Computed values

## Ru2GaP (P21)
DFT (PBE) results
V/N: 14.0 Å³/atom

## Li2CaSiO4 (I-42m)
PET-MAD-S 1.6+D3(BJ) (machine-learned potential) results
V/N: 10.0 Å³/atom
measured: volume 10.33 Å³/atom (diffraction)

## B2 CoAl (Pm-3m)
MEAM (force field) results
V/N: 11.7 Å³/atom

## TiS2 (I-42d)
PET-MAD-S 1.6 (machine-learned potential) results
V/N: 26.8 Å³/atom
measured: TiS2 (C2/m): volume 39.12 Å³/atom (diffraction)

## Ni3CuSn2 (P-6m2)
DFT (PBE) results
V/N: 14.5 Å³/atom

## In5GaSe6 (Cm)
PBE+D3(BJ) results
V/N: 28.5 Å³/atom

## Pd2GeSi (Pmn21)
DFT (PBE) results
V/N: 15.8 Å³/atom

## 2H-BaMnO3 (P63/mmc)
DFT (r2SCAN) results
V/N: 13.7 Å³/atom
measured: volume 13.54 Å³/atom (diffraction)

## Si5C3 (P-43m)
DFT (PBE) results
V/N: 12.7 Å³/atom

## WMo2ReSe8 (Pmm2)
PBE+D3(BJ) results
V/N: 19.7 Å³/atom

## NaMgP (Cmc21)
DFT (r2SCAN) results
V/N: 24.8 Å³/atom

## InGaZnO4 (R3m)
DFT (PBEsol) results
V/N: 11.7 Å³/atom

## KNi2Se2 (I4/mmm)
DFT (PBEsol) results
V/N: 19.1 Å³/atom
measured: volume 20.49 Å³/atom (diffraction)

## ZnSnP2 (Fdd2)
DFT (PBEsol) results
V/N: 22.3 Å³/atom

## In2GaN2As (Imm2)
PET-OMat-S (machine-learned potential) results
V/N: 18.3 Å³/atom

## InGaSe2 (P-3m1)
PET-OMat-S+D3(BJ) (machine-learned potential) results
V/N: 27.0 Å³/atom

## ZrNi4As2 (P42/mnm)
PET-OMat-S (machine-learned potential) results
V/N: 13.4 Å³/atom

## GeSi5N8 (Pm)
DFT (PBEsol) results
V/N: 10.8 Å³/atom

## SrCaTi2O6 (I-42m)
rigid-ion Morse (force field) results
V/N: 11.7 Å³/atom

## Ti3VC2N2 (C2/m)
DFT (PBE) results
V/N: 9.6 Å³/atom

## wurtzite SiGe (P63mc)
SevenNet-l3i5 (machine-learned potential) results
V/N: 21.9 Å³/atom

## CoPd (P63/mmc)
DFT (PBEsol) results
V/N: 12.8 Å³/atom

## Si2GeC (P63mc)
DFT (r2SCAN) results
V/N: 15.2 Å³/atom

## CsCl-type RhAl
DFT (PBEsol) results
V/N: 13.1 Å³/atom

## Ti3CoPt2GeSi2 (Amm2)
DFT (PBE) results
V/N: 14.7 Å³/atom

## 3C-AlN
DFT (PBEsol) results
V/N: 10.5 Å³/atom
measured: AlN (P63mc): volume 10.43 Å³/atom (diffraction)

## La4Hf3O12 (R-3)
MACE-MPA-0 (machine-learned potential) results
V/N: 13.8 Å³/atom

## LaYTe6 (Amm2)
PBE+D3(BJ) results
V/N: 30.1 Å³/atom

## BaAg2SnS4 (I222)
DFT (PBEsol) results
V/N: 24.2 Å³/atom
measured: volume 24.78 Å³/atom (diffraction)

## K2TeCl6 (Fm-3m)
revPBE+D3 results
V/N: 29.3 Å³/atom
measured: volume 28.96 Å³/atom (diffraction)

## BN (Fmm2)
DFT (LDA) results
V/N: 8.8 Å³/atom
measured: BN (F-43m): volume 5.91 Å³/atom (diffraction)

## cubic perovskite KMnF3
PET-OMat-S+D3(BJ) (machine-learned potential) results
V/N: 15.2 Å³/atom
measured: volume 14.70 Å³/atom (298 K, diffraction)